First-principles data

With DFT (PBEsol), we obtain for Sc2Ti2O7 [#12] (-0.75% uniaxial strain parallel to [100]) an a of 6.296 Å, a lattice constant b of 8.917 Å, a unit-cell parameter c of 5.175 Å, a mass density of 3.458 g/cm³, an average nearest-neighbor distance ⟨dNN⟩ of 1.871 Å and a d_min(Sc–first shell) of 2.040 Å.

Calculations on CoP3 skutterudite with DFT (PBE) yield an a of 7.721 Å, a mass density of 4.383 g/cm³, an average nearest-neighbor distance ⟨dNN⟩ of 2.223 Å, a d_min(Co–first shell) of 2.223 Å and a maximum first-shell Co–neighbour separation r_max of 2.223 Å. When it is measured, a = 7.707 Å (skutterudite, 298 K) and the density is 4.41 g/cm³ (skutterudite, 298 K, X-ray density).

Calculations on ordered GaSe0.5S0.5 [#187] (under biaxial strain of -2.4% in the (0001) plane) with r2SCAN+rVV10 yield an a of 3.579 Å, a unit-cell parameter c of 16.04 Å, a mass density of 4.676 g/cm³, an average nearest-neighbor distance ⟨dNN⟩ of 2.370 Å, a d_min(Ga–first shell) of 2.329 Å and a maximum first-shell Ga–neighbour separation r_max of 2.436 Å.

Calculations on In3Al3PAs5 [#156] with DFT-LDA yield an a of 4.103 Å, a unit-cell parameter c of 20.13 Å, a mass density of 4.701 g/cm³ and an average nearest-neighbor distance ⟨dNN⟩ of 2.472 Å.

With DFT (PBEsol), we obtain for antiperovskite Ca3PbO [#221] an a of 4.805 Å, a mass density of 5.140 g/cm³, an average nearest-neighbor distance ⟨dNN⟩ of 2.602 Å, a d_min(O–first shell) of 2.403 Å and a maximum first-shell O–neighbour separation r_max of 2.403 Å. Measurements on it find a = 4.847 Å (antiperovskite).

With PBE+U, we obtain for Na2AgCoO3 [#2] an a of 5.819 Å, a lattice constant b of 5.939 Å and a unit-cell parameter c of 6.266 Å.

With r2SCAN meta-GGA, we obtain for ordered Hf0.5Ti0.5NbSi2 [#6] an a of 5.077 Å, a lattice constant b of 3.717 Å, a unit-cell parameter c of 6.590 Å, a mass density of 7.003 g/cm³, an average nearest-neighbor distance ⟨dNN⟩ of 2.508 Å and a lattice parameter β (conventional cell) of 90.48 °.

With DFT (PBEsol), we obtain for tetragonal NbRu an a of 3.028 Å, a unit-cell parameter c of 3.367 Å, a mass density of 10.44 g/cm³, an average nearest-neighbor distance ⟨dNN⟩ of 2.724 Å, a d_min(Ru–first shell) of 2.724 Å and a maximum first-shell Ru–neighbour separation r_max of 3.367 Å. In experiments on it, a = 3.053, c = 3.408 Å (diffraction).

Calculations on SnGeSi [#44] (under biaxial strain of -0.8% in the (100) plane) with r2SCAN meta-GGA yield an a of 4.143 Å, a lattice constant b of 12.41 Å, a unit-cell parameter c of 5.848 Å, a mass density of 4.847 g/cm³, an average nearest-neighbor distance ⟨dNN⟩ of 2.464 Å and a d_min(Sn–first shell) of 2.579 Å.

With PBE+U, we obtain for Co2Al6B4O17 [#8] an a of 14.99 Å, a lattice constant b of 5.707 Å, a unit-cell parameter c of 10.75 Å and a lattice parameter β (conventional cell) of 134.2 °.

With PBE+U, we obtain for Eu6Al22Sn [#225] an a of 13.64 Å.

With PBE+D3(BJ), we obtain for TiMoS4 [#187] (under biaxial strain of -1.5% in the (0001) plane) an a of 3.170 Å, a unit-cell parameter c of 11.92 Å, a mass density of 4.355 g/cm³, an average nearest-neighbor distance ⟨dNN⟩ of 2.398 Å, a d_min(Mo–first shell) of 2.402 Å and a maximum first-shell Mo–neighbour separation r_max of 2.402 Å.

Calculations on FePdNi6 [#123] (under biaxial strain of +4.5% in the (001) plane) with DFT (PBEsol) yield an a of 3.701 Å, a unit-cell parameter c of 6.647 Å, a mass density of 9.382 g/cm³, an average nearest-neighbor distance ⟨dNN⟩ of 2.462 Å, a d_min(Ni–first shell) of 2.435 Å and a maximum first-shell Ni–neighbour separation r_max of 2.617 Å.

Calculations on BaGeCl4 [#129] with rev-vdW-DF2 yield an a of 5.211 Å, a unit-cell parameter c of 11.80 Å, a mass density of 3.646 g/cm³ and an average nearest-neighbor distance ⟨dNN⟩ of 2.720 Å.

With r2SCAN meta-GGA, we obtain for NaNbN2 [R-3m] an a of 3.125 Å, a unit-cell parameter c of 16.85 Å, a mass density of 5.031 g/cm³, an average nearest-neighbor distance ⟨dNN⟩ of 2.204 Å, a d_min(N–first shell) of 2.109 Å and a maximum first-shell N–neighbour separation r_max of 2.109 Å. Experimentally, NaNbN2 (R-3m) has a = 3.144, c = 16.942 Å (single crystal, single-crystal diffraction).

Calculations on Li3Ag3Cl5Br [#156] with DFT (PBEsol) yield an a of 3.714 Å, a unit-cell parameter c of 18.87 Å, a mass density of 4.432 g/cm³ and an average nearest-neighbor distance ⟨dNN⟩ of 2.640 Å.

Calculations on FeGa2Te4 [#111] (under biaxial strain of +3% in the (001) plane) with DFT (PBEsol) (remark: not the ground state) yield an a of 6.026 Å, a unit-cell parameter c of 5.762 Å, a mass density of 5.600 g/cm³, an average nearest-neighbor distance ⟨dNN⟩ of 2.592 Å, a d_min(Fe–first shell) of 2.561 Å and a maximum first-shell Fe–neighbour separation r_max of 2.561 Å.

With DFT (PBEsol), we obtain for Sn3Se2Te [P-3m1] (+1.5% biaxial strain in the (0001) plane) an a of 4.343 Å, a unit-cell parameter c of 10.29 Å, a mass density of 6.340 g/cm³, an average nearest-neighbor distance ⟨dNN⟩ of 3.016 Å, a d_min(Sn–first shell) of 2.993 Å and a maximum first-shell Sn–neighbour separation r_max of 3.129 Å.

With r2SCAN meta-GGA, we obtain for Sc2Cd3SnO8 [#8] (+3% uniaxial strain parallel to [001]) an a of 18.23 Å, a lattice constant b of 3.329 Å, a unit-cell parameter c of 6.570 Å, a mass density of 5.673 g/cm³, an average nearest-neighbor distance ⟨dNN⟩ of 2.086 Å and a d_min(O–first shell) of 1.988 Å.

Calculations on SnGeSTe [R3m] with rev-vdW-DF2 yield an a of 4.157 Å, a unit-cell parameter c of 21.11 Å, a mass density of 5.536 g/cm³ and an average nearest-neighbor distance ⟨dNN⟩ of 2.806 Å.

With DFT (PBE), we obtain for W3O8 [Cmmm] an a of 6.554 Å, a lattice constant b of 10.32 Å, a unit-cell parameter c of 3.820 Å, a mass density of 8.734 g/cm³ and an average nearest-neighbor distance ⟨dNN⟩ of 1.926 Å.

Calculations on WO3 [#63] (-1% uniaxial strain parallel to [100]) with DFT (PBE) yield an a of 5.463 Å, a lattice constant b of 5.579 Å, a unit-cell parameter c of 7.505 Å, a mass density of 6.731 g/cm³, a maximum first-shell O–neighbour separation r_max of 1.906 Å and a strain averaged over the two transverse directions of 0.310 %. As measured, unstrained WO3 (P21/c) has a density of 7.16 g/cm³ (crystalline, approximate).

With DFT (PBEsol), we obtain for CaAgCoAs2 [I-4m2] (remark: not the ground state) an a of 4.138 Å, a unit-cell parameter c of 10.58 Å, a mass density of 6.539 g/cm³, an average nearest-neighbor distance ⟨dNN⟩ of 2.624 Å, a d_min(As–first shell) of 2.481 Å and a maximum first-shell As–neighbour separation r_max of 2.550 Å.

Calculations on Ge5C7 [Cm] (at 2 GPa) with r2SCAN meta-GGA yield an a of 13.31 Å, a lattice constant b of 2.858 Å, a unit-cell parameter c of 7.712 Å, a mass density of 5.152 g/cm³, an average nearest-neighbor distance ⟨dNN⟩ of 1.748 Å and a d_min(C–first shell) of 1.338 Å.